DFT results

Compound	Space group	Case	expt.	Functional	Result
AlB2-type MgB2	P6/mmm	-	shear modulus = 115.6 GPa (polycrystal, 295 K, resonant ultrasound spectroscopy), Young's modulus = 273.5 GPa (ceramic, resonant ultrasound spectroscopy)	PBEsol	elastic shear modulus 123 GPa; Young's modulus E 290 GPa
ZnCa	Cmcm	-	-	r2SCAN	heat of formation -0.26 eV per atom
Zn2BaO3	Cmc2_1	temperature: 300	-	Boltzmann equation in the hybrid HSE06	orientationally averaged κph at T = 300 K from the BTE with HSE06 force constants 3.37 W/(m·K); smallest eigenvalue of the HSE06 κl tensor at 300 K 2.80 W/(m·K); ratio of largest to smallest principal lattice thermal conductivity at 300 K from the phonon Boltzmann equation at the HSE06 level 1.41; HSE06 mean relative line width of the phonon modes at 300 K from the Peierls-Boltzmann equation 2.60 %; coherence (tunnelling) conductivity normalised to total κL at 300 K (HSE06 + BTE) 7.00 %
Ga4Mg7Sr3	Immm	(1 2 1) face	-	r2SCAN	E_surf 0.79 J/m^2
Zr5O2	C2/c	-	-	r2SCAN	principal plasma energy ratio ħω_p,mid/ħω_p,max 0.74; fraction of incident solar radiation absorbed by a flat surface 46 %; visible light transmittance of a film 10 nm thick 23 %; quasi-static Q_LSPR (−ε1/ε2) at 633 nm 0.00; R(633 nm) 50 %; reflectivity difference ΔR between polarisations at λ = 633 nm 4 points
Zn2CdMg2S5	Cmc2_1	-	-	r2SCAN	electronic contribution to the dielectric constant from r2SCAN 4.67
defect chalcopyrite Al2HgS4	-	-	-	HSE06	calculated smallest direct gap 3.23 eV
inverse Heusler CoFe2Si	-	-	saturation moment per atom = 1.22 μB (polycrystal, 5 K, SQUID magnetometry at 5 T)	r2SCAN	net magnetization 1.31 μ_B/atom